{"formula": "YAuZn", "sg": "I4mm", "xc": "PET-OMAD-S (machine-learned potential)", "elastic modulus C44 [GPa]": 19.33, "Γ-point frequency of the computational cell's topmost phonon branch [cm⁻¹]": 193.2}
{"formula": "ordered SnTe0.5S1.5", "sg": "C2", "xc": "GLLB-SC", "remark": "doubtful", "harmonic average of the effective mass of holes over crystal directions [m_e]": 0.751}
{"formula": "In3GaSe2S2", "sg": "P3m1", "xc": "HSE06@PBE", "calculated Eg [eV]": 1.4}
{"formula": "Hg2Zn2TeSSe2", "sg": "R3m", "case": "superlattice period 1 + 1", "xc": "PBEsol", "formation enthalpy [eV/atom]": -0.4}
{"formula": "Ag2InGaSe4", "sg": "I-4", "case": "superlattice period 3 + 3", "xc": "SevenNet-0 (machine-learned potential)", "average volume per atom [Å³ per atom]": 27}
{"formula": "WS2", "sg": "P63/mmc", "measured": "WS2 (single layer, P63/mmc): hole mass = 0.39 m_e (monolayer, film, 300 K, parabolic fit of ARPES bands)", "xc": "rev-vdW-DF2", "harmonic average of the effective mass of holes over crystal directions [m_e]": 0.667}
{"formula": "ordered Zn0.5Cd0.5O", "sg": "P4/mmm", "xc": "PBEsol", "average volume per atom [Å³ per atom]": 12}
{"formula": "ScAlB2N4", "sg": "P3m1", "case": "superlattice period 2 + 2", "xc": "PBE", "remark": "doubtful: it includes the strain energy of another functional's geometry", "formation enthalpy [eV/atom]": -1.0}
{"formula": "BiSbTe3", "case": "two-dimensional structure", "xc": "r2SCAN+D3(BJ)", "remark": "doubtful: it includes the strain energy of another functional's geometry", "formation enthalpy [eV/atom]": -0.1}
{"formula": "FeNiGe", "sg": "P6_3/mmc", "xc": "optB86b-vdW", "formation enthalpy [eV/atom]": -0.2}
{"formula": "GaSe", "case": "two-dimensional structure", "xc": "HSE06@PBE", "valence band maximum below the vacuum level [eV]": 6.3}
{"formula": "SiSe2", "sg": "Ibam", "measured": "volume = 28.28 Å³/atom (diffraction)", "xc": "PBE+D3(BJ)", "average volume per atom [Å³ per atom]": 27}